Simulation summary

DFT (r2SCAN) predicts that the (30-31) surface plane of Co3 Ga2 Gd1 [P6/mmm] has an adsorption energy E<sub>ads</sub> of H at the r2SCAN level of -0.89 eV, an adsorption energy E<sub>ads</sub> of O at the r2SCAN level of -1.91 eV and a difference in adsorption energies (H minus O) at the r²SCAN level of 1.02 eV. r²SCAN+rVV10 gives Ga2 Se2 Te1 [Cc] a calculated density of 5.29 g/cm^3, an energy relative to competing phases of 31 meV atom⁻¹ and an E<sub>coh</sub> of 3.35 eV/atom. DFT (r2SCAN) gives the (001) surface of monoclinic AlNbO4 [C2/m] a surface energy of 0.59 J m⁻². r²SCAN+U gives the (0001) surface of ZnMnTi2O6 [R3] an energy of adsorption of H<sub>2</sub>O at a metal or metalloid ion site of -0.88 eV, an energy of adsorption of CO at a metal or metalloid ion site of -0.45 eV and a ΔΔE_ads(CO − H<sub>2</sub>O) at a metal/metalloid ion site of 0.43 eV. DFT (r2SCAN) gives Hf2 In5 [P4/mbm] an atomic volume of 23.2 Å³/atom. r²SCAN+rVV10 gives Bi1 Ca1 Hg2 [I4/mmm] a calculated density of 10.33 g/cm^3, an energy relative to competing phases of 11 meV atom⁻¹, an E<sub>coh</sub> of 2.03 eV/atom and a DOS at the Fermi level of 0.26 per eV per atom. r²SCAN+rVV10 predicts that the (201) surface plane of K1 Sn3 Te4 [Cmmm] has a surface energy of 0.28 J m⁻². DFT (r2SCAN) gives PbTiO4 [I41md] a calculated density of 7.27 g/cm^3, an energy relative to competing phases of 75 meV atom⁻¹ and an E<sub>coh</sub> of 5.21 eV/atom. r²SCAN+rVV10 predicts that the (112) surface plane of Au2 Sc1 [I4/mmm] has an electron work function of 3.57 eV. DFT (r2SCAN) gives the (411) surface plane of tetragonal Nb<sub>5</sub>Ge<sub>3</sub> a surface energy of 2.15 J m⁻². r²SCAN+U predicts that a neutral nickel vacancy defect (VNi) in Ga2 Ni1 O4 [Imma] has a change in net spin moment caused by a single vacancy of 2.28 μB. DFT (PBEsol) predicts that F1 O1 Ti1 [P2<sub>1</sub>/c] has a computed band gap of 0.00 eV. r²SCAN+rVV10 predicts that Bi6 Ca5 In2 [Pbam] has an atomic volume of 31.5 Å³/atom. DFT (r2SCAN) gives the (131) surface plane of Cu1 Hf4 Pd1 [Cmmm] (slab: large) an adsorption energy E<sub>ads</sub> of H at the r2SCAN level of -1.22 eV, an adsorption energy E<sub>ads</sub> of N at the r2SCAN level of -3.57 eV and a difference in adsorption energies (H minus N) at the r²SCAN level of 2.346 eV. DFT (r2SCAN) gives Be1 Ge2 N4 Zn1 [I-4] an atomic volume of 10.3 Å³/atom. a Pourbaix diagram (r²SCAN, with tabulated energies of ions and oxides) predicts that La2 Mg1 O6 Ru1 [R-3] (pH: 7) has a Gibbs free energy relative to the stable Pourbaix phases at 1.23 V and pH 7 of 0.21 eV/atom, a proportion of atoms other than O and H forming aqueous or gaseous species at 1.23 V and pH 7 of 75 % and a volume ratio of oxygen-containing solid products to the parent phase at pH 7 and 1.23 V of 0.3. DFT (r2SCAN) gives a neutral N vacancy in La4Zn2N [C2/m] a change in net spin moment caused by a single vacancy of 0.00 μB. DFT (r2SCAN) gives Sr3Nb4O12 [Im-3m] an atomic volume of 13.5 Å³/atom. DFT (r2SCAN) predicts that the (011) surface plane of Ba1 Fe2 O5 Y1 [Pmma] has a surface energy of 0.92 J m⁻². r²SCAN+U predicts that Fe2 O9 P2 Pb1 [Pmc2<sub>1</sub>] has an E<sub>f</sub> of -2.12 eV/atom. DFT (r2SCAN) predicts that Sn5 Ti1 U3 [P6<sub>3</sub>/mcm] (remark: the magnetic order is undecided) has a net spin moment of 0.23 Bohr magnetons per atom. the study of a defect (r²SCAN+rVV10, against HSE06's band edges) gives an aluminum interstitial defect (Al<sub>i</sub>) in ordered Hg<sub>0.4</sub>Cd<sub>0.4</sub>Zn<sub>0.2</sub>Se [I-4m2] an energy of formation of the defect with the Fermi energy at the gap centre, in the growth limit that favours it of 0.80 eV and an interstitial formation energy at mid-gap (elemental reference) of -1.06 eV. hybrid DFT (HSE06) gives spinel MgFe<sub>2</sub>O<sub>4</sub> an E<sub>f</sub> of -2.05 eV/atom. Experiment gives MgFe2O4 (Fd-3m) a formation enthalpy of -2.114 eV/atom (α, cubic). derived from HSE06, and from the study of doping limits (r²SCAN, against HSE06's band edges) predicts that B20 OsSi has an energy difference between the n-type and p-type doping limits of 1.63 eV.